Calculated properties

derived from HSE06 and from r2SCAN's bands fitted to HSE06's (with spin-orbit coupling) run on Li6BeO4 (P4_2/nmc), temperature: 300, bands: hse06, carriers: holes, doping: 19 finished: bandgap calculated with spin–orbit coupling (SOC) = 7.14 eV
r2SCAN's bands with HSE06's correction to the gap (with spin-orbit coupling) run on HoCuS2 (P3m1), temperature: 300, carriers: holes, doping: 19 (remark: 4f levels left out) finished: bandgap calculated with spin–orbit coupling (SOC) = 2.23 eV
r2SCAN's bands with HSE06's correction to the gap (with spin-orbit coupling) run on CdSb2O6 (P-31m), temperature: 300, carriers: electrons, doping: 19 finished: bandgap calculated with spin–orbit coupling (SOC) = 3.63 eV [observed: band gap 3.48 eV (powder, diffuse reflectance)]
derived from HSE06 and from r2SCAN's bands fitted to HSE06's (with spin-orbit coupling) run on Cs2TlBiBr6 (P2_1/c), temperature: 300, bands: hse06, carriers: holes, doping: 19 finished: bandgap calculated with spin–orbit coupling (SOC) = 1.45 eV
derived from HSE06 and from r2SCAN's bands fitted to HSE06's (with spin-orbit coupling) run on CsBi2Br7 (P-1) finished: bandgap calculated with spin–orbit coupling (SOC) = 2.82 eV
r2SCAN's bands with HSE06's correction to the gap (with spin-orbit coupling) run on CaBe2N2 (P-3m1), temperature: 300, carriers: holes, doping: 19 finished: bandgap calculated with spin–orbit coupling (SOC) = 3.08 eV
derived from HSE06 and from r2SCAN's bands fitted to HSE06's (with spin-orbit coupling) run on ZnBe4S5 (Cm), temperature: 300, bands: hse06, carriers: holes, doping: 19 finished: bandgap calculated with spin–orbit coupling (SOC) = 3.94 eV
r2SCAN's bands with HSE06's correction to the gap (with spin-orbit coupling) run on CsInO2 (R-3m), temperature: 300, carriers: electrons, doping: 20 finished: bandgap calculated with spin–orbit coupling (SOC) = 3.60 eV